Computed values

HISS+SOC gives C4H6AuF6N2P in Pa-3, cubic (uniaxially strained by +1% along [110]) (remark: doubtful: the cells may differ in a second way, such as a distortion that only some of them made, so their differences needn't come from the stated change) a theoretical bandgap of 6.01 eV. HSE06 hybrid DFT predicts that In2BiSe in R-3m, rhombohedral has a theoretical bandgap of 0.00 eV. GW (G0W0 from PBE) predicts that ZrMoWO8 in Cm, monoclinic (at 12 GPa) has a theoretical bandgap of 4.42 eV. GGA-PBEsol predicts that Zr7Te in Fm-3m, cubic has a theoretical bandgap of 0.00 eV. ωB97X gives hexagonal LiO in P63/mmc, hexagonal (under biaxial strain of -4.5% in the (10-10) plane) a theoretical bandgap of 10.45 eV. Measurements on unstrained LiO (P63/mmc) find an optical gap of 3.0 eV (powder, 295 K, UV/Vis diffuse reflectance). DFT-LDA gives VPd5 in Cmmm (-2.4% biaxial strain in the (100) plane) a theoretical bandgap of 0.00 eV. DFT-LDA gives CaK2Se2 in P-3m1, trigonal (+1.6% biaxial strain in (10-10), no Poisson relaxation) a theoretical bandgap of 2.07 eV. HSE06 hybrid DFT gives TiCoNi2Al4 in P4/mmm, tetragonal a theoretical bandgap of 0.00 eV. HSE06 hybrid DFT gives Li3In in I4/mmm, tetragonal a theoretical bandgap of 0.00 eV. HSE12s predicts that Zr4AlIn in Pmmn, orthorhombic has a theoretical bandgap of 0.00 eV. HSE06 hybrid DFT gives Li2CuSbS4 in Pc, monoclinic (under biaxial strain of -1% in the (001) plane) a theoretical bandgap of 2.18 eV. MS2 predicts that AuAg6 in R-3m, rhombohedral (at 10 GPa) has a theoretical bandgap of 0.00 eV. HISS predicts that CuAl8 in I4/mmm, tetragonal (lattice parameters set to NbAl8 values) has a theoretical bandgap of 0.00 eV. GGA-PBEsol predicts that Ni4ZnGaN2 in P-6m2, hexagonal has a theoretical bandgap of 0.00 eV. GGA-PBEsol gives In2Al3AsSb4 in R3m (on the lattice of In2Ga3AsSb4) a theoretical bandgap of 0.00 eV. WC predicts that Hf3Si3N8 in C2, monoclinic has a theoretical bandgap of 1.77 eV.